RPBE run on intermetallic CoPd (R-3m), -1.5% uniaxial deformation along [0001], cell otherwise fixed finished: magnetic moment = 1.07 μ_B/atom; vs experiment: unstrained CoPd (Fm-3m): saturation moment per atom = 1.16 μB (extrapolated to 0 K and infinite field, magnetic induction)
DFT-PBEsol run on titanium tin sulfide TiSnS4 (Cmmm) finished: E_f = -0.73 eV/atom
MACE-MPA-0 (machine-learned potential) run on baddeleyite-type hafnium oxide finished: bulk modulus B_0 = 206 GPa; vs experiment: bulk modulus = 195 GPa (X-ray diffraction under pressure)
PBE+U run on magnesium iron chromium oxide MgFe3Cr8O16 (P-4m2) finished: a-axis lattice constant = 6.020 Å, c-axis lattice parameter = 8.553 Å
PBE+D3(BJ) run on MoWS2Te2 (P-6m2) finished: softest optical mode frequency at q = 0 (negative if unstable) = 29.74 cm^-1
PBE+D3 run on O8 Si1 Sn6 (P6_3mc) finished: theoretical band gap = 1.66 eV
DFT-PBEsol run on Al3 N1 O3 (R-3m) finished: softest optical mode frequency at q = 0 (negative if unstable) = 225.4 cm^-1, orientationally averaged electronic relative permittivity ε_r,∞ = 3.642
DFT-r2SCAN run on LaNbO4 (lanthanum niobate) (I4_1/a), 5 GPa finished: V/N = 13.6 A^3/atom; vs experiment: LaNbO4 (C2/c) at ambient pressure: volume = 13.95 Å³/atom (diffraction)
DFT-PBEsol run on barium cadmium tin hydride BaCdSnH2 (P3m1) finished: E_f = -0.43 eV/atom
TPSS run on intermetallic FeCoPtNi (Pmmm) finished: magnetic moment = 1.40 μ_B/atom; vs experiment: Fe0.25Co0.25Ni0.25Pt0.25 (alloy, Fm-3m): saturation moment per atom = 1.456 μB (50 K, isothermal magnetization curve)
TASK run on ZrS2 (zirconium disulfide) (P-3m1) finished: conduction-band effective mass = 0.64 mₑ
HSE06@PBE run on B1 Ba1 F2 Ga1 O3 (P6_3/m) finished: theoretical minimum direct band gap = 7.526 eV
PBE+D3(BJ) run on BiSe2 (C2/m) finished: directionally averaged hole effective mass (harmonic mean) = 0.217 mₑ
DFT (LDA) run on intermetallic YAu3 (Pm-3m) finished: E_f = -0.59 eV/atom
WC run on Cr2Te3 (chromium(III) telluride) (R-3) finished: magnetic moment = 0.02 μ_B/atom; vs experiment: Cr2Te3 (P-31c): net moment = 0.8 μB/atom (from magnetisation measurements)
MACE-MPA-0 (machine-learned potential) run on niobium zirconium titanium oxide Nb2ZrTiO8 (Pmm2) (remark: without LO-TO splitting) finished: top zone-centre optical mode = 608 cm^-1
DFT-PBEsol run on InGaO3 (Cm), -1.6% uniaxial strain along [001] finished: a-axis lattice constant = 12.36 Å, b = 3.183 Å, c-axis lattice parameter = 6.320 Å, density = 6.450 g/cm³, average nearest-neighbor distance = 1.951 Å, minimum first-shell coordination distance d_min of O = 1.879 Å
WC run on HfTiO4 (hafnium titanate) (R-3m) (remark: doubtful: it includes the strain energy of another functional's geometry) finished: E_f = -3.16 eV/atom; vs experiment: HfTiO4 (orthorhombic alpha-PbO2 type, disordered, Pbcn): formation enthalpy = -2034 kJ/mol (powder, 298 K, oxide-melt solution calorimetry with tabulated oxide enthalpies)
SevenNet-0 (machine-learned potential) run on cobalt palladium silicide Co2PdSi6 (I4/mmm) finished: VRH shear modulus G = 15.00 GPa, Young's modulus (Voigt–Reuss–Hill average) = 43.35 GPa, elastic stiffness c11 = 160.5 GPa, elastic stiffness c12 = 116.5 GPa, elastic stiffness c13 = 120.2 GPa, elastic stiffness c33 = 148.0 GPa
LAK run on CsCl-type PdIn, (001) biaxial strain, ε = +3% finished: softest optical mode frequency at q = 0 (negative if unstable) = 114.7 cm^-1
r2SCAN+rVV10 run on Cd1 Se1 Sn1 Te1 (Pm) finished: average distance from the Cd site to its 3 nearest neighbors = 2.902 Å
GFN1-xTB (tight binding) run on molybdenum tungsten sulfide MoWS4 (C2/m), (100) biaxial strain, ε = -1% finished: theoretical minimum direct band gap = 2.033 eV; vs experiment: unstrained MoWS4 (alloy, P63/mmc): smallest direct gap = 1.92 eV (80 K, reflectance)
MS2 run on Rh (rhodium) (Fm-3m), 15 GPa finished: DOS within ~0.2 eV of E_F = 1.105 states/eV per atom, avg. Fermi velocity v_F = 6.794 10⁵ m/s
DFT-PBEsol run on rhombohedral lithium niobate (R3c) finished: a-axis lattice constant = 5.133 Å, c-axis lattice parameter = 13.81 Å, density = 4.674 g/cm³, average nearest-neighbor distance = 1.917 Å, minimum first-shell coordination distance d_min of Nb = 1.884 Å, distance from niobium to the furthest atom in its first coordination sphere = 2.111 Å; vs experiment: a = 5.15, c = 13.864 Å (single crystal, 298 K, congruent composition), density = 4.7 g/cm³ (single crystal, Li-deficient)